DFT results

formula	symmetry	case	functional	remark	result	lab value
Ag2B2S3Se	C2	C2 order with 46% unlike pairs	PBEsol	-	volume 16.3 Å³/atom	-
AlCu	Cmcm	-	r²SCAN	-	volume 13.3 Å³/atom	AlCu (C2/m): volume 14.03 Å³/atom (diffraction)
TiNb3W3Al	R3	+1.5% uniaxial strain along [11-20]	PBEsol	-	theoretical band gap 0.00 eV	-
gupeiite (Fe<sub>3</sub>Si)	-	-	r²SCAN	-	bulk modulus 180 GPa	-
GaB<sub>3</sub>N<sub>4</sub>	Imm2	-	r2SCAN+D4	doubtful	hole mass (harmonic mean over directions) 0.737 m_e	-
HgPb<sub>4</sub>S<sub>5</sub>	I4	-	HSE06	-	density 7.662 g/cm³; lattice constant a 9.257 Å; lattice constant c 6.017 Å	-
FeMnGe	Pmmn	-	LDA	-	formation energy -0.08 eV/atom	-
AgK<sub>5</sub>O<sub>2</sub>Te	P4/mmm	-	mBJ	doubtful	hole mass (harmonic mean over directions) 3.089 m_e	-
MoTi<sub>2</sub>Ge<sub>6</sub>	C222	+1% biaxial strain in the (001) plane	AM05	-	density of states within about 0.2 eV of the Fermi level 0.338 states/eV per atom	-
Lu2SiSe	R-3m	on the lattice of Sc2SiSe	r²SCAN	-	mean distance to the nearest neighbour 2.722 Å; mean distance from the Lu site to its 6 nearest neighbours 2.745 Å	-
In<sub>3</sub>AuCo<sub>2</sub>Ni<sub>4</sub>	Pm	+1.5% biaxial strain in the (001) plane	PBEsol	-	magnetic moment 0.40 μB/atom	-
ZrCu	Pm-3m	-	LDA	-	density of states within about 0.2 eV of the Fermi level 1.338 states/eV per atom; mean Fermi velocity 3.055 10⁵ m/s	-
cubic perovskite SnBaO<sub>3</sub>	-	-	MS2	doubtful	hole mass (harmonic mean over directions) 0.999 m_e	-
PtRh<sub>2</sub>Mg<sub>6</sub>	P-3m1	+1% biaxial strain in the (0001) plane	PBEsol	-	volume 16.8 Å³/atom	-
Cu2PbSe2Te	Imm2	-	PET-MAD-S 1.6 (machine-learned potential)	-	formation energy -0.22 eV/atom	-
C20H18	C2	+3.6% biaxial strain in the (001) plane	rVV10	doubtful	electron effective mass 3.97 m_e	-